First-principles data

With DFT (PBE), we obtain for the trigonal ordered PbS0.5Se0.5(11-20) surface in P3m1 (7.6 Å film) an ionization potential of 4.67 eV.

Experimentally, CuTe (Pmmn) has a volume of 21.37 Å³/atom (diffraction). With PBE+D3(BJ), we obtain for cubic CuTe in Fm-3m an average volume per atom of 20.3 Å³/atom.

Calculations on the (11-20) surface of Ba2N in R-3m (3.9 Å film) with DFT-LDA yield a γ_surf of 0.53 J m-2.

With PBEsol+D3, we obtain for Sn substituting for Al (site 1 of 5) in GaAl5Sb6 in P3m1 (1 in 15) (remark: doubtful: it includes the strain energy of another functional's geometry) a substitution energy of 0.92 eV.

Calculations on PbSnTe2 in R-3m with BLYP (remark: doubtful: it includes the strain energy of another functional's geometry) yield a ΔH_f of -0.32 eV/atom.

With HSE06@PBE, we obtain for the neutral O self-interstitial in rhombohedral InGaMgO4 in R3m (28-atom cell) a calculated max. energy gap near E_F of 3.238 eV and a calculated electronic gap between occupied and empty levels of 3.238 eV.

Calculations on a substitutional Al impurity at the Co site (site 1 of 4) in trigonal TiTa2NbCo8 in P3m1 (12.5% Al) with DFT (PBE) yield a N(E) within ~0.4 eV of E_F of 1.297 states/eV per atom, a spin polarization P close to the Fermi level of -3.94 %, a total magnetic moment per cell of 0.824 Bohr magnetons and a largest local spin magnetic moment μ_spin of 0.382 Bohr magnetons.

Calculations on tetragonal ordered CdSe0.8Te0.2 in I-4m2 with DFT (PBE) yield an effective mass of electrons of 0.05 m_0.

With r2SCAN meta-GGA, we obtain for a (100) slab of YMnAl (about 10 Å thick (on the ordered crystal's own axes)) a N(E) within ~0.2 eV of E_F of 0.800 states/eV per atom, a spin polarization P close to the Fermi level of -20.05 % and a largest local spin magnetic moment μ_spin of 3.619 Bohr magnetons.

Calculations on a neutral Te interstitial in Mo2Se3Te in P3m1 (24-atom cell, from the pure elements) with DFT-LDA (remark: doubtful: it includes the strain energy of another functional's geometry) yield an E_form of 4.06 eV.

With r²SCAN+rVV10, we obtain for a 2D sheet of monoclinic ordered PtS0.5Se1.5 in Pm (1 layer) (remark: doubtful) an ionization potential of 5.95 eV.

Calculations on rhombohedral Al7Te10 in R32 with PBE+D3(BJ) (remark: doubtful: it includes the strain energy of another functional's geometry) yield a ΔH_f of -0.36 eV/atom.

Calculations on a substitutional Bi impurity at the Se site in a sheet of SnPtS2Se2 (8.33% Bi) with DFT (PBEsol) (remark: doubtful) yield a N(E) within ~0.4 eV of E_F of 0.139 states/eV per atom.

With DFT (PBEsol), we obtain for the (110) surface of HfPdBi in I4mm (11.9 Å film) an electron work function of 4.02 eV.

Calculations on MnFeNi2 in I-4m2 with DFT (PBE) yield a lattice constant a of 3.553 Å, a cell parameter along the c axis of 7.482 Å, a crystallographic density D_x of 8.022 g/cm³, an average nearest-neighbor distance of 2.512 Å and a minimum interatomic distance of 2.512 Å.

Calculations on the hexagonal Ag3Cd(0001) surface in P63/mmc (7.1 Å film) with DFT (PBEsol) yield an average nearest-neighbor distance of 2.895 Å, a vertical distance between the film's topmost and bottommost nuclei of 5.054 Å and a minimum interatomic distance of 2.891 Å.